Simulation summary

Au4Si (I-42m, No. 121)
functional: SG4
volume per atom: 17.4 A^3/atom

TaWMo2 (C2/m)
functional: HSE06
electronic density of states near the Fermi level (within about 0.2 eV): 0.300 states/eV per atom
average electron speed at the Fermi level: 8.874 10⁵ m/s

orthorhombic potassium niobate
functional: PBEsol
volume per atom: 12.8 A^3/atom
experiment: volume = 12.94 Å³/atom (diffraction)

YCuS2 (P2/m, No. 10)
functional: r²SCAN
unit cell dimension a: 6.159 angstrom
lattice constant b: 3.906 angstrom
unit-cell edge length c: 6.793 angstrom
mass per unit volume: 4.402 g/cm3
mean nearest-neighbor separation: 2.423 angstrom
β (conventional cell): 90.41 °

Zn6S2Te3Se (P1, No. 1)
functional: r²SCAN
lowest zone-centre optic mode frequency (negative when imaginary): 52.28 1/cm

CsCaP (P4/nmm, No. 129), (001) plane strained biaxially by +0.5%
functional: r²SCAN
elastic strain energy: 0.250 meV atom⁻¹
avg. in-plane stress (+ = tension): 0.228 GPa

dititanium nitride (P-3m1, No. 164), in the unit cell of Hf2N
functional: PET-OMat-S (machine-learned potential)
lowest zone-centre optic mode frequency (negative when imaginary): 181.0 1/cm

Pb3ZnS3Se (P3m1, No. 156)
functional: r²SCAN
hole eff. mass (directional harmonic avg.): 0.715 m_0

WNbAl10 (P312, No. 149)
functional: HSE06
electronic density of states near the Fermi level (within about 0.4 eV): 0.254 states/eV per atom

GaSBr (C2/m, No. 12), in the unit cell of AlSBr
functional: r2SCAN+rVV10
calculated E_g: 2.65 eV

MgCd2Hg2Se5 (R3m, No. 160)
functional: PBEsol
elastic modulus C44: 12.70 GPa
Poisson's ratio from the Hill-averaged bulk and shear moduli: 0.368
speed of sound (longitudinal, polycrystalline): 3.362 km s⁻¹
transverse elastic wave velocity in the polycrystal: 1.536 km s⁻¹
θ_D from elastic constants: 169.7 K

hexagonal molybdenum ditelluride, strained +2.4% in shear between [11-20] and [0001]
functional: HISS+SOC
calculated smallest direct gap: 1.246 eV
experiment: MoTe2 (P63/mmc): smallest direct gap = 1.06 eV (roughly, as the A exciton's energy, at an unstated temperature, by spectroscopic ellipsometry, on exfoliated multilayer flakes)

titanium nitride, (001) plane strained biaxially by +1.5%
functional: MEAM (force field)
volume per atom: 9.8 A^3/atom
experiment: unstrained TiN (Fm-3m): volume = 9.49 Å³/atom (diffraction)

Nb3IrPd2 (P4/mmm)
functional: PBEsol
E_form: -0.42 eV/atom

Hf3TaCN3 (Pm-3m, No. 221)
functional: PBEsol
remark: without LO-TO splitting
top zone-centre optical mode: 602 1/cm

BaCu2Si2N (Fmmm, No. 69)
functional: LAK
electronic density of states near the Fermi level (within about 0.4 eV): 0.294 states/eV per atom

ScPd5As (P4/mmm, No. 123)
functional: r²SCAN
phonon-limited basal-plane resistivity at 300 K: 21.43 μΩ-cm
c-axis electron-phonon resistivity at 300 K: 12.14 μΩ-cm
e-ph coupling constant: 0.168
mean free path of electrons at 300 K: 23.89 nm

NbV2 (Fd-3m, No. 227)
functional: r²SCAN
remark: without LO-TO splitting
top zone-centre optical mode: 342 1/cm

ordered InP0.2Sb0.8 (R3m, No. 160)
functional: r²SCAN
electronic density of states near the Fermi level (within about 0.2 eV): 0.040 states/eV per atom

BaPt3Ni2 (P6/mmm, No. 191)
functional: HSE06
calculated E_g: 0.00 eV

MgLaAlPb2 (P3m1, No. 156)
functional: r²SCAN
lowest zone-centre optic mode frequency (negative when imaginary): 52.68 1/cm

Lu2AsBi (R-3m), on the lattice of La2AsBi
functional: revTPSS
electronic density of states near the Fermi level (within about 0.2 eV): 0.173 states/eV per atom
average electron speed at the Fermi level: 5.232 10⁵ m/s

Ba3SrAg4Se6 (Cm, No. 8)
functional: r²SCAN
remark: without LO-TO splitting
top zone-centre optical mode: 172 1/cm

BAl4Sb5 (Cm)
functional: PBEsol
E_form: 0.06 eV/atom